Calculated properties

compound & symmetry & system & functional & remark & result & experiment \\
\hline
TiSiC$_{2}$(11$\bar{2}$0) slab & R3m & 6.3 Å thick & GGA-PBEsol & - & ionization energy 4.30 eV & - \\
TaFeP(001) slab & Pnma & 3.4 Å thick & GGA-PBEsol & doubtful & mean distance to the nearest neighbour 2.293 Å; distance between the film's outermost nuclei 2.040 Å; shortest distance between two atoms 2.163 Å & - \\
Ga$_{5}$AlN$_{5}$P & R3 & neutral P-on-N antisite (PN) (site 3 of 3), 24-atom simulation cell, with respect to the elemental phases & GGA-PBEsol & - & formation energy 2.36 eV & - \\
Ca2N & R-3m & - & GGA-PBE & - & lattice constant a 3.609 Å; lattice constant c 19.26 Å; density 2.159 g/cm³; mean distance to the nearest neighbour 2.432 Å; shortest distance between two atoms 2.432 Å & a = 3.62 Å \\
HfSn$_{2}$S$_{5}$Se & P3m1 & - & r²SCAN+D3(BJ) & - & computed widest gap near the Fermi level 1.077 eV; computed gap between filled and empty levels 1.077 eV & - \\
GeIn$_{2}$Te$_{4}$ & R3m & - & r²SCAN+rVV10 & - & volume 29.9 Å³/atom & - \\
RbLiS(100) slab & P4/nmm & 13.1 Å thick & GGA-PBEsol & - & surface energy 0.41 J/m2 & - \\
Zr$_{2}$CN(10$\bar{1}$0) slab & R$\bar{3}$m & 4.7 Å thick & GGA-PBEsol & - & work function 4.13 eV & - \\
zinc-blende cadmium monoxide(110) slab & - & 10.6 Å thick & GGA-PBE & - & computed smallest direct gap 0.415 eV & CdO (Fm-3m): smallest direct gap 2.22 eV (polycrystal, optical, degenerate n-type, annealed at 800 C, Burstein-shifted, photocurrent spectroscopy) \\
AuCu$_{2}$Sn(001) slab & Cmcm & 4.4 Å thick & PBE+D3(BJ) & - & density of states within about 0.2 eV of the Fermi level 0.488 states/eV per atom & - \\
W2S3Se & P-3m1 & Sb substituting for Se, 1 in 6 & PBE+D3(BJ) & - & substitution energy 2.20 eV & - \\
PbSnSe$_{2}$Te & R3m & I at the Te position (ITe), 1/7 substitution & PBE+rVV10L & - & density of states within about 0.4 eV of the Fermi level 0.489 states/eV per atom & - \\
Pb6S5Se & P2/m & In substituting for Pb (site 1 of 4), 1 in 12 & r²SCAN & - & substitution energy 0.69 eV & - \\
H$_{4}$PF & P6$_{3}$mc & - & HSE06@PBE & - & computed widest gap near the Fermi level 6.283 eV; computed gap between filled and empty levels 6.283 eV & - \\
Si$_{6}$SnC$_{5}$ & P31m & - & SevenNet-l3i5 (machine-learned potential) & - & shear modulus (Hill average) 68.83 GPa; Young's modulus (Hill average) 171.9 GPa; highest zone-centre vibration of the computed cell 951.6 cm⁻¹; energy of mixing from SiSn and SiC in the P-6m2 structure 169.8 meV/atom; Poisson's ratio (Hill average) 0.249; longitudinal speed of sound in a polycrystal 7.451 km/s & - \\
HfZrGe$_{2}$O$_{8}$ & I$\bar{4}$ & - & GGA-PBE & doubtful & hole mass (harmonic mean over directions) 1.465 m_e & - \\
anhydrous lithium hydroxide (LiOH) & P4/nmm & nanosheet, number of layers: 3 & rev-vdW-DF2 & doubtful & computed band gap 3.59 eV & - \\
iron difluoride (FeF$_{2}$) & P4$_{2}$/mnm & (001) surface, 4.2 Å thick & GGA-PBEsol & not the ground state & surface energy 0.58 J/m2 & - \\
NbW$_{2}$CN$_{2}$ & P$\bar{6}$m2 & neutral vacancy on the N sublattice (VN), 24-atom simulation cell, with respect to the elemental phases & PET-MAD-S 1.6 (machine-learned potential) & - & formation energy 2.11 eV & - \\
NbMoN2 & P-6m2 & (11-20) surface, 8.8 Å film & GGA-PBEsol & - & surface energy 1.96 J/m2 & - \\
ordered Ga$_{0.5}$Al$_{0.5}$P & Pm & - & GGA-PBEsol & - & formation energy -0.49 eV/atom & - \\
FeNiB$_{2}$(010) slab & Pmc2$_{1}$ & 7.9 Å thick & GGA-PBE & doubtful & density of states within about 0.2 eV of the Fermi level 0.842 states/eV per atom & - \\
B19 WIr & Pmma & (001) surface, 19.4 Å film & GGA-PBEsol & - & density of states within about 0.2 eV of the Fermi level 0.759 states/eV per atom & - \\
cubic aluminium nitride(110) slab & F$\bar{4}$3m & 6.2 Å thick & PBE0@PBE & - & electron affinity 2.64 eV & AlN (wurtzite, P63mc): electron affinity 1.9 eV (298 K) \\
ZnCd$_{5}$Te$_{6}$ & P31m & neutral Zn-on-Cd antisite (ZnCd) (site 2 of 2), 36-atom simulation cell, with respect to the elemental phases & AM05 & doubtful: it includes the strain energy of another functional's geometry & formation energy 0.11 eV & - \\
Ag$_{2}$In$_{3}$(10$\bar{1}$0) slab & P$\bar{3}$m1 & 12.2 Å thick & GGA-PBEsol & - & mean distance to the nearest neighbour 2.812 Å; distance between the film's outermost nuclei 10.90 Å; shortest distance between two atoms 2.760 Å & - \\
willemite-II trisilicon tetranitride & - & - & rSCAN & - & computed widest gap near the Fermi level 4.609 eV; computed gap between filled and empty levels 4.609 eV & Si3N4 (amorphous): band gap 5.0 eV (approximate value) \\
In3GaPAs3 & Pm & neutral Ga-on-As antisite (site 3 of 3), 32-atom cell, from the pure elements & DFT-LDA & doubtful: it includes the strain energy of another functional's geometry & formation energy 1.82 eV & - \\
Si$_{4}$C$_{3}$Ge & Amm2 & neutral Ge-on-C antisite (GeC) (site 2 of 2), 32-atom simulation cell, with respect to the elemental phases & optB86b-vdW & doubtful: it includes the strain energy of another functional's geometry & formation energy 1.40 eV & - \\
Fe$_{2}$Co & Fmmm & - & r²SCAN & - & density of states within about 0.2 eV of the Fermi level 0.423 states/eV per atom; mean Fermi velocity 5.518 10⁵ m/s; spin polarisation near the Fermi level -37.00 %; largest spin moment on one atom 2.755 μB & - \\
BN & Fmm2 & neutral B vacancy, under +0.75% of biaxial strain in the (010) plane, 24-atom cell & DFT-LDA & doubtful: the moment doesn't fit the electron count, so bands are partly filled on this k-mesh & net spin moment of the cell 2.5 μB; largest spin moment on one atom 0.421 μB & - \\
YCo$_{5}$ & P6/mmm & Zn at the Co position (ZnCo) (6-fold site), 6.67% Zn-doped & GGA-PBEsol & - & density of states within about 0.4 eV of the Fermi level 1.333 states/eV per atom; spin polarisation near the Fermi level -61.53 %; net spin moment of the cell 17.99 μB; largest spin moment on one atom 1.450 μB & - \\